Simulation summary

We ran DFT (r2SCAN) on tetragonal Sr3La2Bi2Sc2O7 (I4/mmm) and found that its bulk modulus K is 76 GPa.
We ran r²SCAN+rVV10 on tetragonal Be5Te4S (I-4) and found that its bulk modulus K is 67 GPa.
We ran DFT (r2SCAN) on LuTe2 (C2/m) and found that its bulk modulus K is 32 GPa.
We ran r²SCAN+rVV10 on trigonal GaAlGeSiAs2 (P3m1) and found that its bulk modulus K is 78 GPa.
When rhombohedral Al2WN4 (R-3) is calculated with DFT (r2SCAN), the bulk modulus K is 175 GPa.
When tetragonal CuBe (P4/nmm) is calculated with DFT (PBEsol), the bulk modulus K is 151 GPa.
We ran DFT (r2SCAN) on trigonal beryllium molybdate (P3121) and found that its bulk modulus K is 15 GPa.
When rhombohedral BeB2O4 (R-3) is calculated with DFT (r2SCAN), the bulk modulus K is 267 GPa.
We ran DFT (r2SCAN) on LiTbMgWN4 (Pc) and found that its bulk modulus K is 86 GPa.
When tetragonal Cu3Au (I4/mmm) is calculated with DFT (r2SCAN), the bulk modulus K is 161 GPa. Measurements on Cu3Au (Pm-3m) find a bulk modulus of 152 GPa.
We ran r²SCAN+rVV10 on rhombohedral SnP2S6 (R3) and found that its bulk modulus K is 25 GPa.
When W6OsPt (Pm-3) is calculated with DFT (r2SCAN), the bulk modulus K is 327 GPa.